{"compound": "Be2ZnSe3", "space_group": "Cc, #9", "method": "HSE06", "theoretical E_gap [eV]": 3.5}
{"compound": "α-AgGaO2", "space_group": "R-3m", "method": "r2SCANh", "theoretical E_gap [eV]": 1.9, "measured": "band gap = 2.4 eV (α)"}
{"compound": "Nd2Cu2Tl", "space_group": "Cmmm", "system": "no spin", "method": "r2SCAN", "remark": "4f levels left out", "theoretical E_gap [eV]": 0.0}
{"compound": "Ga3InTe4", "space_group": "P63mc, #186", "method": "r2SCAN", "theoretical E_gap [eV]": 0.8}
{"compound": "GaZn2O2N", "space_group": "Cmc21, #36", "method": "r2SCANh", "theoretical E_gap [eV]": 2.2}
{"compound": "L10 PdMn", "method": "r2SCAN", "theoretical E_gap [eV]": 0.0}
{"compound": "Cu2SBr", "space_group": "I-42d, #122", "method": "HSE06", "theoretical E_gap [eV]": 0.0}
{"compound": "praseodymium zirconate", "space_group": "Fd-3m, #227", "method": "r2SCANh", "remark": "4f levels left out", "theoretical E_gap [eV]": 5.1}
{"compound": "Sc3ZrO", "space_group": "C2/m", "method": "r2SCAN", "theoretical E_gap [eV]": 0.0}
{"compound": "Pt2Ge3", "space_group": "Pnma, #62", "method": "r2SCAN", "theoretical E_gap [eV]": 0.0}
{"compound": "La2Si3O9", "space_group": "P63/m, #176", "method": "r2SCAN+rVV10", "theoretical E_gap [eV]": 4.8}
{"compound": "Sr2AuSb", "space_group": "Fm-3m", "method": "DD-r2SCANH with spin-orbit coupling", "theoretical E_gap [eV]": 0.9}
{"compound": "FeSc6Te2", "space_group": "P-62m, #189", "method": "r2SCAN", "theoretical E_gap [eV]": 0.0, "measured": "band gap = 0 eV (a metal, no gap)"}
{"compound": "K3I2Br", "space_group": "P-3m1", "method": "HSE06", "theoretical E_gap [eV]": 4.9}
{"compound": "Y5S4Br", "space_group": "I4/m, #87", "method": "r2SCAN", "theoretical E_gap [eV]": 0.0}
{"compound": "NaNbO3", "space_group": "Pnma", "method": "TASK", "theoretical E_gap [eV]": 2.9, "measured": "NaNbO3 (perovskite, Pbcm): band gap = 3.3 eV"}
{"compound": "Mo3RaO10", "space_group": "P21/c, #14", "method": "r2SCANh", "theoretical E_gap [eV]": 3.7}
{"compound": "In2Sc3Se6", "space_group": "C2/m, #12", "method": "r2SCAN+rVV10", "theoretical E_gap [eV]": 0.0}
{"compound": "HfGeS", "space_group": "P4/nmm, #129", "method": "r2SCAN", "theoretical E_gap [eV]": 0.0}
{"compound": "Zn5Te4Se", "space_group": "P3m1", "method": "HSE06", "theoretical E_gap [eV]": 1.5}
{"compound": "calcium orthogermanate", "space_group": "Pnma, #62", "method": "HSE06", "theoretical E_gap [eV]": 5.5}
{"compound": "olivine-type magnesium thioaluminate", "method": "HSE06", "theoretical E_gap [eV]": 4.0, "measured": "band gap = 4.14 eV (single crystal, 300 K, optical energy gap)"}
{"compound": "InAgMg2", "space_group": "Fm-3m, #225", "method": "r2SCAN", "theoretical E_gap [eV]": 0.0}
{"compound": "FeCu3Na4O8", "space_group": "R-3m, #166", "method": "r2SCANh", "theoretical E_gap [eV]": 1.6}
{"compound": "HfLi2P2", "space_group": "P-3m1, #164", "system": "start: HSE06", "method": "GW (G0W0@HSE06)", "theoretical E_gap [eV]": 0.4}
{"compound": "GaSbSe3", "space_group": "Pnma, #62", "method": "HSE06+D3", "theoretical E_gap [eV]": 1.4}
{"compound": "Sb8S3", "space_group": "P21/m, #11", "method": "HSE06", "theoretical E_gap [eV]": 0.0}
{"compound": "Cu2CdSnTe2Se2", "space_group": "C2", "method": "HSE06", "theoretical E_gap [eV]": 0.7}
{"compound": "Ca2PdH4", "space_group": "I4/mmm", "system": "start: r²SCAN", "method": "GW (G0W0@r2SCAN)", "theoretical E_gap [eV]": 0.0}
{"compound": "sodium metathioborate", "space_group": "R-3c, #167", "method": "HSE06", "theoretical E_gap [eV]": 3.5}
{"compound": "Cr4AlSe8", "space_group": "F-43m, #216", "method": "HSE06", "theoretical E_gap [eV]": 0.0}
{"compound": "Ag2BeSiTe4", "space_group": "I-4", "method": "DD-RSH-CAM with spin-orbit coupling", "theoretical E_gap [eV]": 1.7}